MnP-type FeAs (Pnma), -1.6% biaxial strain in the (001) plane | MACE-MPA-0 (machine-learned potential) | volume: 12.9 Å³ per atom; vs lab value: unstrained FeAs (Pnma): volume = 13.81 Å³/atom (diffraction)
Y<sub>2</sub>GeSnO<sub>7</sub> (Cm), (010)-plane biaxial strain: -0.75% | optB88-vdW | electron effective mass: 0.46 electron masses
FeSb2S4 (Pnma), at 3 GPa | rSCAN (remark: doubtful) | computed band gap: 0.51 eV
GeSe2 (Fdd2), +0.75% biaxial strain in the (001) plane | SevenNet-0 (machine-learned potential) (remark: doubtful: it relaxed to a cell whose proportions differ from the given one's by over 8%) | energy relative to the unstrained cell: 0.190 meV/atom | mean in-plane stress, positive in tension: 0.109 GPa